Simulation summary

Experimentally, ZrO2 (monoclinic, P21/c) has a smallest direct gap of 5.3 eV (electron energy loss spectroscopy). Calculations on anatase-type zirconium dioxide (I4_1/amd) with r2SCAN yield a theoretical E_g^dir of 4.70 eV. With HSE06, we obtain for ordered MoSe0.25S1.75 (P6_3mc) a theoretical E_g^dir of 2.02 eV and a theoretical band gap in the presence of spin-orbit coupling of 1.54 eV. With HSE06, we obtain for Li2Ba2SrCaSi2N6 (C2/c) a theoretical E_g^dir of 2.79 eV. Calculations on Tl2TiNb12O33 (thallium titanium niobium oxide) (Cmmm) with HSE06 yield a theoretical E_g^dir of 3.26 eV. Calculations on KGaTe2 (potassium gallium telluride) (I4/mcm) with r2SCAN yield a theoretical E_g^dir of 1.24 eV. Calculations on CaTh2N3F (Cmcm) with HSE06 yield a theoretical E_g^dir of 2.67 eV and a theoretical band gap in the presence of spin-orbit coupling of 1.75 eV. With HSE06, we obtain for ZnInGa2As3Te (Pmn21) a theoretical E_g^dir of 0.99 eV and a theoretical band gap in the presence of spin-orbit coupling of 0.87 eV. Calculations on BeSn(BO3)2 (R-3) with HSE06 yield a theoretical E_g^dir of 5.81 eV and a theoretical band gap in the presence of spin-orbit coupling of 5.81 eV. With HSE06, we obtain for HgZnBeTe3 (Imm2) a theoretical E_g^dir of 1.69 eV and a theoretical band gap in the presence of spin-orbit coupling of 1.41 eV. With HSE06, we obtain for Cu4SiTe4 (Pnma) a theoretical E_g^dir of 0.92 eV. Calculations on Y2NiCrO6 (yttrium nickel chromium oxide) (P2_1/c) with r²SCAN+U yield a theoretical E_g^dir of 0.75 eV. Calculations on CdZn2O3 (cadmium zinc oxide) (Cmc2_1) with HSE06 yield a theoretical E_g^dir of 1.86 eV and a theoretical band gap in the presence of spin-orbit coupling of 1.85 eV. With HSE06, we obtain for ZrSnO4 (Cmmm) a theoretical E_g^dir of 3.89 eV. Calculations on ThZnAsN (Pmmn) with HSE06 yield a theoretical E_g^dir of 1.40 eV and a theoretical band gap in the presence of spin-orbit coupling of 1.36 eV. With r²SCAN+rVV10, we obtain for MgBe12C5N2 (P-3m1) a theoretical E_g^dir of 3.58 eV. With HSE06, we obtain for NaCuP2O6 (C2/c) a theoretical E_g^dir of 4.03 eV. When BaHfN2 (P4/nmm) is measured, the smallest direct gap is 2.18 eV (298 K, diffuse reflectance) and the band gap is 2.17 eV (polycrystal, optical absorption edge). Calculations on BaHfN2 (P4/nmm) with HSE06 yield a theoretical E_g^dir of 2.32 eV and a theoretical band gap in the presence of spin-orbit coupling of 2.21 eV. Calculations on PbTiSnO6 (lead titanium tin oxide) (Pca2_1) with HSE06 yield a theoretical E_g^dir of 2.60 eV and a theoretical band gap in the presence of spin-orbit coupling of 2.60 eV. Calculations on strontium orthoborate (R-3c) with HSE06 yield a theoretical E_g^dir of 6.31 eV. With HSE06, we obtain for LiSbN2 (I4_1/amd) a theoretical E_g^dir of 2.89 eV and a theoretical band gap in the presence of spin-orbit coupling of 1.98 eV. Calculations on Na2Ba3Sr3Ca2B6N12 (R-3m) with HSE06 yield a theoretical E_g^dir of 3.31 eV, a theoretical band gap in the presence of spin-orbit coupling of 3.29 eV, a mass density of 3.83 g/cm³ and a ΔE vs. competing phases of 17 meV atom⁻¹. Calculations on LiCaAs (P63mc) with HSE06 yield a theoretical E_g^dir of 1.58 eV and a theoretical band gap in the presence of spin-orbit coupling of 1.54 eV. When WO3 (P21/c) is measured, the smallest direct gap is 3.5 eV (direct optical gap, photoelectrochemical) and the density is 7.27 g/cm³. Calculations on tungsten(VI) oxide (I-42d) with HSE06 yield a theoretical E_g^dir of 4.68 eV, a mass density of 5.76 g/cm³ and a ΔE vs. competing phases of 21 meV atom⁻¹. With HSE06, we obtain for KLiNb2O4 (potassium lithium niobium oxide) (P-3m1) a theoretical E_g^dir of 2.33 eV.